[r2SCAN+rVV10] Cu2ZnSnSe4 (I-42m, tetragonal): V/N = 22.8 Å³/atom; vs lab value: volume = 22.93 Å³/atom (diffraction)
[PBEsol] Sc6Mg2C (Fm-3m, cubic), (100) face: surface energy γ = 1.23 J m⁻²
[r2SCAN+rVV10] GaSe2 (P-1, triclinic): B0 = 23 GPa
[r2SCAN] MnFe2Co3 (P4/mmm, tetragonal), (111) face: surface energy γ = 2.89 J m⁻²
[r2SCAN] yavapaiite-type BaHf(PO4)2: B0 = 63 GPa
[r2SCAN+rVV10] Zn2TeSe (I-42d): shear modulus μ = 27 GPa, E = 71 GPa
[r2SCAN] BaSeF6 (P1, triclinic): theoretical density = 4.57 g/cm³, signed distance to the hull of all other phases (positive above) = 21 meV atom⁻¹, cohesive energy Ec = 3.91 eV per atom
[r2SCAN] Sr2ScRuO6 (C2/m, monoclinic): ΔEf = -2.77 eV per atom
[r2SCAN] BaRh2Si9 (C2/c, monoclinic): ΔEf = -0.39 eV per atom
[the study of a defect (r2SCAN+rVV10, along one configuration coordinate)] Cd2Zn2TeSe3 (C2), Cu on Cd's site: full width at half height of the defect luminescence band at 300 K = 0.23 eV, defect electron-phonon coupling strength (Huang-Rhys S) = 9.3
[r2SCAN] Sc6SbSe5 (C2/m, monoclinic), (131) face: surface energy γ = 0.51 J m⁻²
[HSE06] chalcopyrite CuBSe2 (I-42d, tetragonal): computed E_gap = 2.39 eV
[r2SCAN] Mn2Al5 (P63/mmc, hexagonal), (0001) face: E_ads(F) from r2SCAN = -2.175 eV
[r2SCAN+rVV10] Na3Ca3AlSb4 (P63mc, hexagonal), (10-10) face: E_vac − E_VBM = 2.81 eV
[HSE06] ZnInPS (R3m, rhombohedral): ΔEf = -0.59 eV per atom
[r2SCAN] Ca2Rh4PtB4 (Fmmm, orthorhombic): theoretical density = 8.02 g/cm³, signed distance to the hull of all other phases (positive above) = -17 meV atom⁻¹, cohesive energy Ec = 5.85 eV per atom, N(EF) = 0.10 per eV per atom
[r2SCAN] Y2Pd5Cu5 (Pmmm, orthorhombic): total magnetic moment per atom = 0.00 Bohr magnetons per atom
[r2SCAN+rVV10] Mg2CdZnSe4 (I-42m, tetragonal): B0 = 55 GPa
[RPA on RPBE's orbitals, for r2SCAN's lowest face] MgHg2 (I4/mmm, tetragonal): surface energy in the random phase approximation = 0.53 J m⁻²
[r2SCANh] Sr7SnNb16O32 (Cm, monoclinic): total magnetic moment per atom = 0.00 Bohr magnetons per atom
[r2SCAN] PtGeTe (P213, cubic): V/N = 20.8 Å³/atom
[r2SCAN] La4SeBr5 (C2/m, monoclinic): V/N = 33.5 Å³/atom
[r2SCAN] HfZr2O (Pnna, orthorhombic): ΔEf = -1.49 eV per atom
[r2SCAN] ErMnSi (Pnma), (101) surface (remark: on (101), with the saddle 0.78 eV below the gas): dissociative adsorption barrier of gas-phase H2O (r2SCAN) = 0.00 eV
[r2SCAN] La(CN2)F (Cmcm, orthorhombic): B0 = 105 GPa
[HSE06] Ba2(CN2)F2 (P-3m1, trigonal): ΔEf = -2.21 eV per atom
[the study of a defect (r2SCAN+rVV10, against HSE06's band edges)] Cu3Ga3Te4Se2 (C2, monoclinic), cobalt atom occupying a copper lattice site (Co_Cu): E_f(defect) at EF = (EV + EC)/2 for the most favorable chemical potentials = 0.35 eV
[r2SCAN] Ho6NiBi2 (P-62m, hexagonal): ΔEf = -0.61 eV per atom
[r2SCAN+U, scaled to measurement] Mg2B2O5 (P-1): r²SCAN+U emission energy Eem of Mn²⁺ = 1.94 eV
[r2SCAN+rVV10] cubic BaSnO3 (Pm-3m, cubic), (100) face (remark: from the mean of two faces 2.0 eV apart): CBM depth below vacuum (semi-local functional) = 3.37 eV, ionization potential (semilocal DFT) = 5.05 eV; vs lab value: BaSnO3 (Pm-3m): electron affinity = 3.91 eV, ionisation energy = 7.01 eV
[r2SCAN] Be15MoO16 (I-42m, tetragonal): total magnetic moment per atom = 0.00 Bohr magnetons per atom
[r2SCAN] LaPd2Pt3 (P6/mmm, hexagonal), hydrogen in an interstitial position (H_i): binding energy Eb of one inserted H atom = -0.31 eV, volume change on inserting one H atom = 3.6 Å^3, net cell magnetic moment change ΔM for one added H atom = 0.00 Bohr magnetons